Task: estimate the TM result for AlGa2NP2 in P3m1.
Answer: volume 17.1 Å³/atom

Q: What does HISS+SOC give for W2MoN3 in Cm?
A: The theoretical band gap is 0.00 eV.

Q: What does r2SCAN meta-GGA give for Al4P3Sb in R3m (+2.4% uniaxial strain along [0001])?
A: The volume is 22.8 Å³/atom.

Task: estimate the PET-OMAD-S (machine-learned potential) result for Hf2ZrMoSi2 in Fmm2.
Answer: shear modulus (Hill average) 85.08 GPa, Young's modulus (Hill average) 213.6 GPa, Poisson's ratio (Hill average) 0.255, longitudinal speed of sound in a polycrystal 5.178 km/s, transverse speed of sound in a polycrystal 2.968 km/s and elastic Debye temperature 380.2 K

Q: What does PET-MAD-S 1.6 (machine-learned potential) give for Y6C3Se2S in C2/m?
A: The lowest optical phonon at the zone centre (negative if imaginary) is 123.2 cm⁻¹.

Q: What does HSEsol give for Fe2Pt5Co in I4/mmm?
A: The theoretical band gap is 0.00 eV.

Task: estimate the optB86b-vdW result for CuAsS in P-3m1.
Answer: density of states within about 0.2 eV of the Fermi level 0.279 states/eV per atom

Q: What does r2SCAN+D3(BJ)-ATM give for VLu2AsO8 in I-4m2?
A: The static dielectric constant is 10.3.

Task: estimate the r2SCAN meta-GGA result for TlAgGeF6 in P312 (-3% biaxial strain in the (0001) plane).
Answer: theoretical smallest direct gap 3.480 eV

Task: estimate the HSE06 hybrid DFT result for LiNbO3-type TiMgO3 in R3c (-1.5% uniaxial strain along [0001]).
Answer: theoretical smallest direct gap 5.248 eV
Measurements on unstrained TiMgO3 (geikielite, R-3) find a band gap of 3.7 eV.

Q: What does HSEsol give for W5TiSi4 in P4/mmm?
A: The volume is 14.2 Å³/atom.

Task: estimate the DFT (PBEsol) result for B19 RhMo (+2.4% uniaxial strain along [010], other dimensions held).
Answer: lowest optical phonon at the zone centre (negative if imaginary) 68.91 cm⁻¹

Task: estimate the r2SCAN+D3(BJ) result for zircon (ZrSiO4) (+1.5% biaxial strain in the (110) plane) (remark: without LO-TO splitting).
Answer: highest zone-center phonon frequency 998 cm-1
Experimentally, unstrained ZrSiO4 (zircon, tetragonal, I41/amd) has a highest zone-centre phonon of 1008 cm⁻¹ (Raman spectroscopy).

Task: estimate the rev-vdW-DF2 result for GaPt5P in P4/mmm (-1.5% uniaxial strain along [110]).
Answer: density of states within about 0.2 eV of the Fermi level 0.187 states/eV per atom, energy relative to the unstrained cell 3.693 meV/atom and uniaxial stress, positive in tension -4.920 GPa

Task: estimate the HSE06 hybrid DFT result for BaB2HfO6 in R-3.
Answer: theoretical smallest direct gap 6.700 eV

Q: What does r2SCAN meta-GGA give for GaIn5P5As in P3m1?
A: The formation energy is -0.37 eV/atom.

Task: estimate the r2SCAN meta-GGA result for ZrLi2GeN2O2 in Pmm2 (remark: doubtful: the cell and its end members may not have kept one structure).
Answer: energy of mixing from LiGeNO and LiZrNO in the Pmmn structure 120.4 meV/atom

Task: estimate the PET-MAD-S 1.6 (machine-learned potential) result for HgPb3SeTe3 in Amm2.
Answer: lowest optical phonon at the zone centre (negative if imaginary) 24.51 cm⁻¹

Task: estimate the rigid-ion Morse (force field) result for Ca3SrO4 in P-43m.
Answer: shear modulus (Hill average) 7.53 GPa, Young's modulus (Hill average) 21.79 GPa, highest zone-centre vibration of the computed cell 455.8 cm⁻¹, energy of mixing from CaO and SrO in the F-43m structure 8.192 meV/atom, Poisson's ratio (Hill average) 0.447 and longitudinal speed of sound in a polycrystal 5.235 km/s

Task: estimate the HSE06 hybrid DFT result for CdPb3S2Se2 in R-3m.
Answer: formation energy -0.58 eV/atom

Task: estimate the PBE0 result for GeS2 in Fdd2 (+4.5% shear strain between [001] and [010]).
Answer: theoretical smallest direct gap 4.390 eV

Q: What does r2SCAN+D4 give for Li2KPS4 in I-42m?
A: The mean electron effective mass is 0.61 m_e.

Task: estimate the r2SCAN meta-GGA result for Na2Li2SnO4 in C2/m (+3% uniaxial strain along [100]).
Answer: static dielectric constant 7.4

Q: What does r2SCAN meta-GGA give for Ta2O5 in Cmmm (at 3 GPa) (remark: without LO-TO splitting)?
A: The highest zone-center phonon frequency is 880 cm-1.